Computed values

PdIn [Pm-3m] by LDA -> cell parameter a 3.214 angstrom; vs experiment: a = 3.22 Å (CsCl type)
Cs2Hg3S4 [Ibam] by AM05 -> cell parameter a 6.365 angstrom, b-axis lattice constant 11.727 angstrom, unit-cell parameter c 14.432 angstrom; vs experiment: a = 6.278, b = 11.601, c = 14.431 Å (293 K, diffraction, on the paper's own axes)